DFT results

When CsCNS (Pnma, No. 62) (+1.2% shear strain between [010] and [001]) is calculated with r²SCAN+rVV10, the hole conductivity effective mass (directional harmonic mean) is 4.030 m0.
When unstrained FeTe (P4/nmm) is measured, the ordered moment is 2 μB (for Fe). When FeTe (Cmme, No. 67) (-1.2% biaxial strain in the (001) plane) is calculated with DFT-LDA, the density of states N(E) averaged over approximately EF ± 0.4 eV is 0.837 states/eV per atom and the max. atomic spin moment ms is 1.768 Bohr magnetons.
Measurements on Ni2MgSn (Fm-3m) find a volume of 14.17 Å³/atom (diffraction). When Ni2MgSn (Fm-3m) is calculated with DFT (PBE), the average volume per atom is 15.2 Å^3/atom.
When IrLaP (I4_1md, No. 109) (-2.25% biaxial strain in the (110) plane, other dimensions held) is calculated with DFT (PBEsol), the density of states N(E) averaged over approximately EF ± 0.2 eV is 0.633 states/eV per atom, the strain energy Es is 22.85 meV atom⁻¹ and the average in-plane stress (σxx + σyy)/2 (tensile > 0) is -8.528 GPa.
When HfTaS3Se (P3m1) (-0.75% uniaxial strain along [1-100]) is calculated with PBE+D3(BJ), the theoretical bandgap energy is 0.00 eV.
We ran DFT (PBEsol) on CoAgCu2 (P2) and found that its density of states N(E) averaged over approximately EF ± 0.2 eV is 0.835 states/eV per atom, its spin polarisation near the Fermi level is -61.75 % and its max. atomic spin moment ms is 1.601 Bohr magnetons.
We ran SevenNet-l3i5 (machine-learned potential) on Hf2S (P63/mmc) (-1.6% biaxial strain in the (0001) plane) and found that its average volume per atom is 19.2 Å^3/atom.
When Ga2Al2P3As (Pm, No. 6) (-0.8% uniaxial strain along [100]) is calculated with PET-OMAD-S (machine-learned potential), the strain energy Es is 0.604 meV atom⁻¹ and the axial stress under uniaxial loading (tensile positive) is -1.160 GPa.
When ordered CoSe0.5S0.5 (P-6m2, No. 187) is calculated with DFT (PBEsol), the formation enthalpy is -0.30 eV atom⁻¹.
When Sn8AuPd (C222, No. 21) (+0.8% uniaxial strain along [010]) is calculated with MACE-MPA-0 (machine-learned potential), the average volume per atom is 25.4 Å^3/atom.
We ran PET-OMat-S (machine-learned potential) on GeSi4C5 (R3m) and found that its single-crystal elastic constant C44 is 148.7 GPa.
When GaScO3 (R32, No. 155) is calculated with MACE-MPA-0 (machine-learned potential), the single-crystal elastic constant C44 is 68.33 GPa, the Poisson's ratio νH in the Hill approximation is 0.311, the longitudinal acoustic velocity (polycrystalline average) is 7.535 km s⁻¹, the shear sound speed (polycrystalline) is 3.942 km s⁻¹ and the ΘD (elastic) is 590.5 K.